Calculated properties

At the GGA-PBE level, the platinum indium arsenide Pt5InAs (P4/mmm, No. 123) (+3% biaxial strain in (100), no Poisson relaxation) shows a calculated band gap E_g of 0.00 eV.
According to RPBE, the niobium tantalum silicide NbTa2Si6 (C222, No. 21) (remark: doubtful: it includes the strain energy of another functional's geometry) has a formation energy from the elements of -0.47 eV/atom.
At the SevenNet-l3i5 (machine-learned potential) level, PbSi5Ge6 (P3m1, No. 156) (uniaxially strained by -1% along [0001]) shows an energy relative to the unstrained structure of 0.572 meV/atom and an axial stress under uniaxial loading (tensile positive) of -0.770 GPa.
At the HSE level, SnSSe (I212121, No. 24) shows a calculated E_g (direct) of 2.174 eV.
At the LDA level, Pb3S2Se (I4/mmm, No. 139) shows a bulk modulus B_0 of 63 GPa.
At the GGA-PBEsol level, Nb2TaGeO8 (Pmm2, No. 25) shows a formation energy from the elements of -2.32 eV/atom.
According to GGA-PBEsol, Ba2LaCu3O7 (Pmmm) has a formation energy from the elements of -1.89 eV/atom.
At the MACE-MPA-0 (machine-learned potential) level, Ta3Se8 (R-3) shows a volume per atom of 24.8 Å3/atom.
At the GGA-PBE level, TaNb3C3 (R3m) (+1.5% biaxial strain in the (0001) plane) shows a D(E) averaged from about 0.2 eV below to about 0.2 eV above E_F of 0.377 states/eV per atom, an energy relative to the unstrained structure of 9.031 meV/atom and an average in-plane normal stress (+ tensile, − compressive) of 7.448 GPa.
At the PET-MAD-S 1.6 (machine-learned potential) level, the yttrium scandium indium nitride YScIn2N4 (R3m, No. 160) shows a volume per atom of 12.7 Å3/atom.
At the GGA-PBEsol level, SrSc2HfO6 (Imm2) (+0.75% biaxial strain in the (001) plane) shows a reciprocal of the direction-averaged inverse hole effective mass of 1.218 m_e, an energy relative to the unstrained structure of 0.937 meV/atom and an average in-plane normal stress (+ tensile, − compressive) of 1.619 GPa.
According to GGA-PBE, ordered MoSe1.25Te0.75 (P3m1, No. 156) (remark: doubtful: the gap is so narrow that the bands may be inverted) has a conduction-band effective mass of 0.62 m_e.
According to SCAN, LaSnAlTiO6 (F-43m, No. 216) has a conduction-band effective mass of 1.51 m_e.
At the MACE-MPA-0 (machine-learned potential) level, Ag9In2Sn intermetallic (P2/m, No. 10) shows a formation energy from the elements of -0.03 eV/atom.
According to GGA-PBEsol, ordered Ga0.5Al0.5As0.5Sb0.5 (R3m, No. 160) (uniaxially strained by +1% along [0001]) has an energy relative to the unstrained structure of 0.824 meV/atom and an axial stress under uniaxial loading (tensile positive) of 1.086 GPa.
At the GGA-PBEsol level, the lead hafnium niobium oxide Pb3HfNb2O9 (Cmmm, No. 65) (-3% biaxial strain in (001), no Poisson relaxation) shows a D(E) averaged from about 0.4 eV below to about 0.4 eV above E_F of 0.290 states/eV per atom, an energy relative to the unstrained structure of 39.48 meV/atom and an average in-plane normal stress (+ tensile, − compressive) of -16.68 GPa.
At the GGA-PBE level, La2FeAlO6 (P4/mmm) (remark: doubtful) shows a largest on-site spin moment of 2.205 μ_B.
According to r²SCAN, Ca2HgB2O6 (R-3m, No. 166) has a mass per unit volume of 4.852 g/cm3, a ⟨d_NN⟩ of 1.666 Å, an a of 5.111 Å, a lattice parameter c of 18.08 Å and an average nearest-neighbor distance at the 12-coordinate Ca site of 2.691 Å.
According to rigid-ion Morse (force field), TiSiO4 (Cmmm, No. 65) (-3% (001) biaxial strain) (remark: without LO-TO splitting) has a maximum zone-center phonon frequency (no LO-TO splitting) of 1013 cm^-1.
At the GGA-PBEsol level, MnFePtCo5 intermetallic (Pmmm, No. 47) (uniaxially strained by -1.2% along [001]) shows a volume per atom of 11.2 Å3/atom.
At the PET-OMat-S (machine-learned potential) level, ordered W0.75Mo0.25Si2 (C2/m, No. 12) shows a Hill shear modulus of 158.8 GPa and a Hill Young's modulus E_H of 381.1 GPa.
At the r²SCAN level, ordered RbAgSi0.5Ge0.5O3 (C2, No. 5) shows a formation energy from the elements of -1.66 eV/atom.
At the HSE06@PBE level, gamma-Y2Si2O7 (P21/c, No. 14) shows a calculated band gap E_g of 6.83 eV.
At the GGA-PBEsol level, Ag2Cu2Al intermetallic (R3m, No. 160) (-1.6% (0001) biaxial strain) shows a calculated band gap E_g of 0.00 eV.
According to GGA-PBEsol, ZrTiO4 (I-4m2) (+1% biaxial strain in the (001) plane) has a wavenumber of the lowest-lying optical phonon at the Brillouin zone centre (negative if imaginary) of -174.4 cm^-1 and an orientationally averaged electronic relative permittivity ε_r,∞ of 5.629.
According to LDA, hexagonal-diamond Ge (P63/mmc) (remark: without LO-TO splitting) has a maximum zone-center phonon frequency (no LO-TO splitting) of 293 cm^-1. In the lab, it shows a highest zone-centre phonon of 299 cm⁻¹ (4-layer polytype, powder, Raman).
At the PBEsol+D3(BJ) level, CuAlSSe (R3m, No. 160) shows a volume per atom of 19.3 Å3/atom.
At the LDA level, ZnGeO2 (P4mm, No. 99) shows a calculated band gap E_g of 1.51 eV.
According to PET-OMat-S (machine-learned potential), Ge3SSeTe (Imm2, No. 44) has a formation energy from the elements of -0.15 eV/atom.
According to rev-vdW-DF2, the tin lead bromide SnPbBr4 (P2/m, No. 10) (+3.6% [010]/[001] shear strain) has a calculated band gap E_g of 1.92 eV.
According to GGA-PBE, AgNiAsBr (R3m, No. 160) has a formation energy from the elements of -0.08 eV/atom.
At the optB86b-vdW level, Ge2SiN4 (Cc, No. 9) (-1.5% (010) biaxial strain) shows a conduction-band effective mass of 0.31 m_e.